| compound | space group | system | theory | remark | result | measured |
|---|---|---|---|---|---|---|
| monazite-type lanthanum orthovanadate | - | H on the O site (site 1 of 4), 1-in-16 replacement | DFT (PBEsol) | doubtful | calculated widest gap near the Fermi level 3.039 eV | LaVO4 (P21/c): optical gap = 3.4 eV (roughly, from a Tauc plot that assumes an indirect gap, at room temperature, by diffuse reflectance, on a polycrystal) |
| Ag7AuCuSn2 | Cm | - | PET-OMat-S (machine-learned potential) | - | elastic Debye temperature 158.2 K | - |
| WNbTa₂S₈ | P3m1, No. 156 | Sb on the Ta site (site 2 of 2), 1-in-6 replacement | hybrid DFT (HSE06) | doubtful: it includes the strain energy of another functional's geometry | substitution energy 5.3 eV | - |
| Cr₁₆V₅Ti₃ | P-43m, No. 215 | - | DFT (r2SCAN) | - | volume 13 Å³/atom | - |
| Ga₃In₅As₃Sb₅ | Cm, No. 8 | neutral In vacancy (site 4 of 5), vs. pure elements, 32 atoms/cell | rev-vdW-DF2 | doubtful: it includes the strain energy of another functional's geometry | defect formation energy 1.5 eV | - |
| SrYAgIn | I-4m2 | - | PET-OMAD-S (machine-learned potential) | - | volume 27 Å³/atom | - |
| InGa4Al3N8 | P3m1 | neutral In-on-Ga antisite (site 1 of 4), 48-atom cell, from the pure elements | WC | doubtful: it includes the strain energy of another functional's geometry | defect formation energy 1.6 eV | - |
| Sn₆Au₃Ni₂Co (100) | C2/m, No. 12 | 19.0 Å thick film | DFT (PBEsol) | - | surface energy 1.2 J/m2 | - |
| Al₂Ni₃Co | P4mm, No. 99 | Ga on the Al site (next to 4 Co and 4 Ni), 1-in-8 replacement | DFT (PBEsol) | - | density of states within about 0.4 eV of the Fermi level 1.062 states/eV per atom; spin polarisation near the Fermi level -22.51 %; largest spin moment on one atom 0.639 μB | - |
| AuAgK₂S₂ | C2/m, No. 12 | - | hybrid DFT (HSE06) | - | calculated smallest direct gap 3.341 eV | - |
| Ni₇Co₅Fe₄ | P2/m, No. 10 | neutral Fe on the Ni site (site 4 of 4), supercell of 32 atoms | hybrid DFT (HSE06) | - | density of states within about 0.4 eV of the Fermi level 0.264 states/eV per atom; spin polarisation near the Fermi level -22.98 %; net spin moment of the cell 56.4 μB; largest spin moment on one atom 3.332 μB | - |
| SnPt₂Si₂ | P6₃/mmc, No. 194 | - | DFT (PBEsol) | - | density of states within about 0.4 eV of the Fermi level 0.304 states/eV per atom | - |
| Sn₂Al₂Ba (100) | P4/nmm, No. 129 | 5.1 Å thick film | r2SCAN+SOC | doubtful | density of states within about 0.2 eV of the Fermi level 0.373 states/eV per atom | - |
| Mg2TaPd9 | P4/mmm | neutral Pd vacancy (site 2 of 4), 24-atom cell | DFT (r2SCAN) | - | mean outward shift of the defect site's first shell of neighbours -0.030 Å; largest shift of a host atom 0.114 Å | - |
| TaMo3Se4S2Te2 | Cm | - | rVV10 | - | energy of formation -0.6 eV/atom | - |
| orthorhombic calcium metagermanate perovskite | - | Bi on the Ge site, 1-in-8 replacement | WC | - | net spin moment of the cell 0.988 μB; largest spin moment on one atom 0.165 μB | - |
| NiIrY₂ (100) | P2₁/m, No. 11 | 15.6 Å thick film | hybrid DFT (HSE06) | - | density of states within about 0.2 eV of the Fermi level 0.431 states/eV per atom | - |
| wolframite-type gallium orthotantalate | - | Lu on the Ta site, 1-in-8 replacement | r2SCAN50 | - | calculated gap between filled and empty levels 6.139 eV; net spin moment of the cell 2 μB; largest spin moment on one atom 0.828 μB | - |
| Zr2CrN3 | Immm | (010) surface, 9.0 Å film | PBEsol+DMFT | - | largest lasting moment of a d shell in the paramagnet 3.688 μB; largest instantaneous moment of a d shell 3.815 μB | - |
| ScAl2B3N6 | Cm | O substituting for N (site 3 of 6), 5.56% O | DFT (r2SCAN) | - | net spin moment of the cell 0.999 μB; largest spin moment on one atom 0.210 μB | - |
| Bi₃Rh₄PS₄ | R3, No. 146 | - | WC | - | onset of strong absorption (10 per μm) 0.998 eV; reflectance at 589 nm 51.11 %; refractive index at 589 nm 4.119; extinction coefficient at 589 nm 2.738; refractive index at 193 nm 1.645; extinction coefficient at 193 nm 1.739 | - |
| Mn₂CuSe₄ | Fd-3m, No. 227 | neutral Se on the Cu site, supercell of 28 atoms | DFT (r2SCAN) | - | density of states within about 0.4 eV of the Fermi level 0.349 states/eV per atom; spin polarisation near the Fermi level 89.18 %; net spin moment of the cell 29 μB; largest spin moment on one atom 3.931 μB | - |
| CoPd12In3 | P4/mmm | neutral Pd vacancy (site 5 of 5), 32-atom cell | DFT (r2SCAN) | - | density of states within about 0.4 eV of the Fermi level 0.713 states/eV per atom; spin polarisation near the Fermi level -11.87 %; net spin moment of the cell 6.308 μB; largest spin moment on one atom 2.265 μB | - |
| VRh3 | P63/mmc | (0001) surface, 12.8 Å film | vdW-DF-cx | - | calculated band gap 0.0 eV | - |
| Co₂ZrY₂ | Immm, No. 71 | - | DFT (PBEsol) | - | lowest optical phonon at the zone centre (negative if imaginary) 111.4 cm⁻¹ | - |
| Al₄CuCoRu₂ | - | (110) thin film, roughly 8 angstroms thick | optPBE-vdW | - | density of states within about 0.2 eV of the Fermi level 0.617 states/eV per atom; largest spin moment on one atom 0.001 μB | - |
| Co₂Ru₅ | R-3m, No. 166 | - | PET-OMat-S (machine-learned potential) | - | shear modulus (Hill average) 137.3 GPa; Young's modulus (Hill average) 348.1 GPa; elastic constant C11 484.2 GPa; elastic constant C12 166.3 GPa; elastic constant C13 117.4 GPa; elastic constant C33 479.6 GPa | - |
| RbGeF₂Cl | P2₁/m, No. 11 | O on the Cl site, 1-in-6 replacement | DFT (PBEsol) | - | net spin moment of the cell 1 μB; largest spin moment on one atom 0.199 μB | - |
| V3SnO8 | P2 | neutral V vacancy (site 2 of 3), 24-atom cell, from the pure elements | DFT (r2SCAN) | doubtful | defect formation energy 6.2 eV | - |
| Ti₂HfN₂ (010) | Immm, No. 71 | 6.1 Å thick film | r2SCAN+SOC | doubtful: it includes the strain energy of another functional's geometry | surface energy 1.9 J/m2 | - |
| AlIn₂NP₂ (100) | Imm2, No. 44 | 9.4 Å thick film | hybrid DFT (HSE06) | - | mean distance to the nearest neighbour 2.216 Å; distance between the film's outermost nuclei 8.499 Å; shortest distance between two atoms 1.839 Å | - |
| NbTa₄TiGe₃ | R3, No. 146 | - | PET-OMat-S (machine-learned potential) | - | energy of formation 0.0 eV/atom | - |